Simulation summary

AuBe12 [I4/mmm, tetragonal]; r²SCAN; number of interstitial electrons per formula unit 12.74
Mg3GeN [Pm-3m]; r²SCAN; cell volume per atom 15.2 Å^3/atom
Ca3Ni2Zn9 [Immm, orthorhombic]; r²SCAN; NN Zn–Zn separation 2.47 angstrom; Ni–Zn nearest-neighbor distance 2.50 angstrom; Ca–Zn nearest-neighbor distance 2.95 angstrom; Ca–Ni nearest-neighbor distance 2.99 angstrom
Mg3Pd13 [Amm2, orthorhombic]; r²SCAN; cell volume per atom 15.1 Å^3/atom
ZrP2 [I4/mcm, tetragonal]; r²SCAN; unscreened free-carrier plasma energy ħω_p 3.19 eV; lowest principal unscreened plasma frequency 2.94 eV; lowest volume plasmon energy E_p 19.91 eV; interband absorption edge 0.67 eV; solar absorptance at zero transmittance 58 %; T_lum (film thickness 10 nm) 29 %
Li2HgO2 [I4/mmm]; HSE; calculated direct band gap 2.20 eV; calculated band gap including spin-orbit coupling 2.12 eV; calculated min. direct gap (incl. SOC) 2.16 eV
Ca2Pd2ZnGa [Ibam, orthorhombic]; r²SCAN; Pd–Ga nearest-neighbor distance 2.55 angstrom; Pd–Zn nearest-neighbor distance 2.58 angstrom; Ca–Pd nearest-neighbor distance 3.14 angstrom
BiVO4 [Pnna]; r²SCAN; absolute value of the nuclear quadrupole coupling constant of vanadium 5.27 MHz; highest NQR transition frequency for V 1.11 MHz [measured: BiVO4 (C2/c): quadrupole coupling 4.97 MHz (for V, for ⁵¹V, by solid-state nuclear magnetic resonance, on a polycrystal)]